Computed values

crystal, symmetry, system, method, remark, result, measured
orthorhombic ZnAl₃SiN₅, P222₁, -, r²SCAN, -, static k value 8.4, -
Ge2O3, R-3c, -, HSE06, -, mean atomic volume 17.2 Å3/atom, -
Y11Fe12C18, I4/mmm, -, r²SCAN, -, mean atomic volume 12.2 Å3/atom, -
orthorhombic tricopper silicide (Cu₃Si), Pmmn, -, r²SCAN, -, bulk modulus B0 163 GPa, -
hexagonal KBa₆Ag₃Te₁₄, P6₃/mcm, -, r2SCAN+rVV10, -, bulk modulus B0 36 GPa, -
9R-silicon, R3̄m, -, GGA-PBEsol, -, "mean linear thermal expansion coefficient at 300 K (full QHA, PBEsol) 2.4 ×10⁻⁶ K⁻¹; fraction of the positive contribution to thermal expansion canceled by modes with negative Grüneisen parameters at 300 K (PBEsol) 43 %; PBEsol minimum directional coefficient of linear thermal expansion α_min at 300 K 2.3 ×10⁻⁶ K⁻¹; highest principal thermal expansivity at 300 K calculated with the PBEsol functional 2.5 ×10⁻⁶ K⁻¹", "Si (phase not stated): linear thermal expansion coefficient = 2.6 10⁻⁶/K (substrate, simulation input)"
hexagonal TiW₃P₄, P6̄m2, -, "Meep, on r2SCAN", -, wire-grid extinction ratio (ER) at λ = 365 nm 34.0 dB; wire grid polarizer transmission (365 nm) 64 %, -
defect chalcopyrite HgAl₂S₄, -, -, HSE06, -, theoretical Eg 3.15 eV, -
MgSiAs2, P41212, -, r²SCAN, -, shear modulus 22 GPa; Young modulus 58 GPa, -
orthorhombic HfSnO₄, Cmmm, temperature: 300, HSE06, -, "κL along the highest-κL direction (BTE, HSE06, 300 K) 47.93 W/m·K; mean lattice contribution to the thermal conductivity at 300 K with all elements monoisotopic (Boltzmann equation, HSE06) 34.36 W/m·K; fractional four-phonon scattering rate Γ4/Γ_tot of heat-carrying phonons at 300 K from the HSE06 Boltzmann transport equation (BTE) 3.4 %; phonon MFP at 50% of cumulative κL at 300 K from the HSE06 Boltzmann transport equation 78.5 nm; lattice thermal conductivity κa at 300 K (Boltzmann transport, HSE06 hybrid functional) 25.48 W/m·K; κph,b (300 K, HSE06 BTE) 27.75 W/m·K", -
cubic NaBi₃, Pm3̄m, -, anisotropic Eliashberg theory in PBEsol, -, superconducting critical temperature Tc (anisotropic Migdal–Eliashberg) 7.1 K, -
monoclinic WO₂(SeO₃), P2₁/m, -, r2SCAN+D4, -, magnetic moment 0.00 μ_B/atom, -
BeAlAsTe, P63mc, (11-21) surface, r²SCAN, may be polar, surface energy σ 0.80 J m⁻², -
orthorhombic ScMg₃B₈, Fmmm, -, r²SCAN, -, bulk modulus B0 164 GPa, -
hexagonal Ca₄(O₂)F₆, P6₃/mmc, -, r2SCAN+rVV10, -, D_calc 3.17 g/cm³; E_compound − E_competing phases 43 meV/atom; cohesion energy 5.39 eV per atom, -
orthorhombic magnesium silicon nitride, -, -, r²SCAN, -, mean atomic volume 10.6 Å3/atom, -
RbPd5Sb3, Cmcm, -, r²SCAN, -, D_calc 8.32 g/cm³; E_compound − E_competing phases -3 meV/atom; cohesion energy 3.71 eV per atom; Fermi-level density of states 0.39 per eV per atom, -
Y3S4, Pm-3m, (110) surface, r²SCAN, -, workfunction 2.94 eV, -
Nd2Mn2O7, P21, -, r2SCAN+U, -, bulk modulus B0 169 GPa, -
orthorhombic MgBeSiO₄, Pnma, -, r²SCAN, -, r2SCAN electronic dielectric constant 2.91, -
rhombohedral BaPbSn₂O₆, R3, -, r2SCAN+rVV10, -, magnetic moment 0.00 μ_B/atom, -
orthorhombic SrPbO3, Pnma, -, r²SCAN, -, ΔEf -1.93 eV per atom, "formation enthalpy = -949.4 kJ/mol (powder, 298.15 K, isoperibol solution calorimetry in 6M HCl)"
monoclinic Lu₂Sc₃O₇, C2/m, -, "r2SCAN, from the optical spectrum", -, Drude plasma frequency 2.47 eV, -
trigonal NaGa₃N₃H, P3m1, temperature: 300, Boltzmann equation in the hybrid HSE06, -, "HSE06-BTE ⟨κl⟩ at 300 K 31.93 W/m·K; LTC in the most thermally resistive direction at 300 K from the phonon Boltzmann equation at the HSE06 level 6.62 W/m·K; lattice thermal conductivity anisotropy ratio κ_max/κ_min at 300 K (BTE, HSE06) 6.74; phonon ⟨Γ/ω⟩ at 300 K (HSE06, BTE) 0.61 %; wave-like tunneling fraction of κL at 300 K from the Boltzmann transport equation with HSE06 0.32 %", -
trigonal Be₁₅Cr₂O₁₈, P3̄1m, -, r2SCAN+U, the magnetic order is undecided, max. atomic moment 2.49 μ_B; saturation magnetisation μ_0M_s 0.00 T; ferromagnetic stabilization energy relative to the lowest competing magnetic order -137 meV per magnetic atom, -
hexagonal ThPt₄Si, P6/mmm, (101̄2) surface, GGA-PBEsol, -, workfunction 4.56 eV, -
Ge3Si3As, Pnma, -, r²SCAN, -, mean atomic volume 21.9 Å3/atom, -
triclinic MgNi₃O₇, P1̄, -, r²SCAN, -, D_calc 4.54 g/cm³; E_compound − E_competing phases 74 meV/atom; cohesion energy 4.46 eV per atom, -
Os2TiAl, Fm-3m, (210) surface, GGA-PBEsol, -, workfunction 4.47 eV, -
monoclinic Sc₂O₂Te, C2/c, -, r²SCAN, -, D_calc 4.87 g/cm³; cohesion energy 6.24 eV per atom, -
tetragonal FeNi₂Pd, P4/mmm, -, r²SCAN, -, mean atomic volume 12.1 Å3/atom, -
triclinic V₂SiO₅, P1̄, -, r2SCAN+U, -, D_calc 4.17 g/cm³; E_compound − E_competing phases 14 meV/atom, -